Simulation summary

| compound | symmetry | case | method | result | experimental value |
|---|---|---|---|---|---|
| Ag2ZnIn2S5(312) surface | Cm, No. 8 | - | DFT-r2SCAN | E_surf 0.46 J/m^2 | - |
| LaScNiP2 | P63mc, No. 186 | species: O2 | DFT-r2SCAN | negative of the reaction energy for O2 uptake 9.61 eV per molecule; O2 uptake by weight in the first reaction step 2.6 % | - |
| NaGeTaO5 | C2/c | - | DFT-HSE06 | heat of formation -2.38 eV per atom | - |
| LuAl3C3 | P63/mmc | - | DFT-r2SCAN | heat of formation -0.47 eV per atom | - |
| BaCrO4 | I41/a, No. 88 | - | r2SCAN+rVV10 | net spin moment 0.00 Bohr magnetons per atom | - |
| WRh3(0001) surface | P63/mmc, No. 194 | - | DFT-r2SCAN | E_surf 2.60 J/m^2 | - |
| LiMn6Ge6 | P6/mmm, No. 191 | elements: Ge and Mn | DFT-r2SCAN | energy cost of the most favourable interchange of one germanium atom and one manganese atom 2.11 eV | - |
| Sr2AlO3Br | P21/c | - | an estimate of Ce³⁺'s light (r2SCAN+U ΔSCF and a learned potential's force constants) | predicted Stokes shift ΔS of the Ce³⁺ activator 0.31 eV; estimated FWHM of each of the two Ce³⁺ emission bands at 300 K 222 meV | - |
| stannite Cu2CdGeSe4 | I-42m | neutral Cu vacancy, Cu-rich | DFT-r2SCAN | ΔEf 0.25 eV | - |
| Y3Rh2In3 | P-62m, No. 189 | - | DFT-r2SCAN | volume 22.8 Å3/atom | - |
| MgMn5O8 | I-4m2, No. 119 | element: O, face: (1 1 0) | r2SCAN+U | energy to create one oxygen vacancy on a crystal facet 2.11 eV | - |
| CuZn2GaTe4 | I-42m, No. 121 | - | the study of doping limits (r2SCAN+rVV10, against HSE06's band edges) | n-type dopability limit below the conduction-band minimum (CBM) 0.91 eV; lowest Fermi level attainable by p-type doping, referenced to the VBM 0.04 eV; larger of the n-type and p-type doping limits 0.91 eV | - |
| CdAlBiTe | R3m, No. 160 | - | DFT-HSE06 | volume 33.5 Å3/atom | - |
| alpha-RbN3 | - | - | DFT-HSE06 | computed energy band gap 5.54 eV | - |
| ZnBeGe2N4 | Pc, No. 7 | - | DFT-r2SCAN | rigidity modulus 126 GPa; Young modulus 310 GPa | - |
| CaCo3Si2 | Imma, No. 74 | - | DFT-r2SCAN | heat of formation -0.40 eV per atom | - |
| NiIn8Ga7Sb16 | Fmm2, No. 42 | - | r2SCAN+rVV10 | maximum local moment m_max 0.88 μB; spontaneous magnetization 0.00 T; abs(P(EF)) 0.00 %; energy gain of the FM state over the most stable alternative spin configuration -11 meV per magnetic atom | - |
| CaPbAl4O8 | P21, No. 4 | - | DFT-r2SCAN | volume 13.5 Å3/atom | - |
| tetragonal Zn2TiO4 | - | - | DFT-r2SCAN | incompressibility 179 GPa | Zn2TiO4 (alloy, Fd-3m): bulk modulus = 162 GPa (synchrotron XRD in a diamond-anvil cell) |
| In8Mo12O47(CO) | P1 | no spin | DFT-r2SCAN | computed direct band gap 2.66 eV | - |
| NaGdO2 | I41/amd, No. 141 | - | DFT-r2SCAN | elongation of the equilibrium crystal habit 1; equilibrium morphology flatness 1.016; percentage area of the main crystallographic form in the equilibrium habit 54 %; mean surface energy of the equilibrium morphology 0.80 J/m^2; energy of formation for a particle 5 nanometres in size -2.856 eV per atom; sphericity Ψ of the equilibrium particle shape 0.88 | - |
| Sb2Se2S | R-3m, No. 166 | scheme: MBD-FI, parts: layers | HSE06 without dispersion (on r2SCAN+D4's structures) | exfoliation energy (HSE06, no vdW correction) -0.5 meV/Å² | - |
| Nb4AlC2 | P63/mmc, No. 194 | - | DFT-r2SCAN | net spin moment 0.00 Bohr magnetons per atom | - |
| C4P2F12 | P-1, No. 2 | hydrogen at an interstitial site | the study of a defect (r2SCAN+rVV10, against HSE06's band edges) | ΔHf of the defect at EF = E_VBM + Eg/2 in its most favorable growth limit 1.09 eV | - |